When trigonal Al3GaAsSb3 [P3m1] (uniaxial [0001] strain of -1.2%) is calculated with r2SCAN meta-GGA (remark: without LO-TO splitting), the top zone-centre optical mode is 361 1/cm. We ran GGA-PBEsol on hexagonal PtRhTi [P63/mmc] and found that its mean atomic volume is 14.5 Å³/atom. We ran GGA-PBEsol on rhombohedral Mo2Si3C5 [R3m] and found that its density of electronic states g(E) within roughly 0.2 eV on either side of the Fermi level is 0.344 states/eV per atom. We ran PET-OMat-S (machine-learned potential) on TaZnAl [P4/nmm] and found that its single-crystal elastic constant C44 is 67.06 GPa and its Hill-averaged Poisson ratio is 0.306. When tetragonal NbNaLi2Se4 [I-42m] is calculated with SevenNet-0 (machine-learned potential) (remark: doubtful: the cell is unstable against strain in DFT), the single-crystal elastic constant C11 is 46.90 GPa, the single-crystal elastic constant C12 is 13.39 GPa, the single-crystal elastic constant C13 is 12.61 GPa, the single-crystal elastic constant C33 is 10.11 GPa and the single-crystal elastic constant C44 is 6.27 GPa. When rhombohedral PtSe [R3m] is calculated with GGA-PBEsol (remark: without LO-TO splitting), the top zone-centre optical mode is 240 1/cm. We ran HSE06 hybrid DFT on orthorhombic Ga2CaS4 [Cccm] and found that its computed minimum direct energy gap is 3.937 eV. Experimentally, Ga2CaS4 (orthorhombic, Fddd) has a band gap of 4.2 eV. When trigonal HgMn2Mg3Te6 [P3m1] is calculated with GGA-PBEsol (remark: not the ground state; without LO-TO splitting), the top zone-centre optical mode is 273 1/cm. When orthorhombic Bi2S2BrI [Pmm2] (at the lattice parameters of Lu2S2BrI) is calculated with r²SCAN+D3(BJ) (remark: without LO-TO splitting), the top zone-centre optical mode is 293 1/cm. When Si4GeSn3 [Pmm2] (at 0.5 GPa) is calculated with DFT-LDA, the mean atomic volume is 24.9 Å³/atom. We ran r2SCAN meta-GGA on monoclinic Hg3BeMg2Se3Te3 [Cm] and found that its formation enthalpy is -0.60 eV per atom. When MnCo2Al [Fm-3m] (+1.6% biaxial strain in the (001) plane) is calculated with r²SCAN+rVV10, the density of electronic states g(E) within roughly 0.2 eV on either side of the Fermi level is 0.605 states/eV per atom, the Fermi-surface average of v_F is 1.843 10⁵ m/s, the spin polarisation near the Fermi level is 25.15 %, the largest atomic spin magnetic moment is 2.929 μ_B, the strain energy per atom is 5.040 meV per atom and the average in-plane normal stress (+ tensile, − compressive) is 4.503 GPa. When rhombohedral Zn2HgMg2Te5 [R3m] (pressurized to 0.5 GPa) is calculated with HSE06 hybrid DFT, the lowest ω_opt(Γ) (< 0 if imaginary) is 19.19 1/cm. We ran GGA-PBEsol on monoclinic Al2YCu3O6 [C2/m] and found that its Θ_D (elastic) is 510.5 K. When hexagonal SrO [P63/mmc] (P63/mmc before relaxation) is calculated with r²SCAN+D3(BJ) (remark: without LO-TO splitting), the top zone-centre optical mode is 325 1/cm. As measured, SrO (Fm-3m) has a highest zone-centre phonon of 224.2 cm⁻¹ (TO mode). We ran SCAN+rVV10 on tetragonal InRh4ZrMg2 [P4/mmm] and found that its mean atomic volume is 15.4 Å³/atom.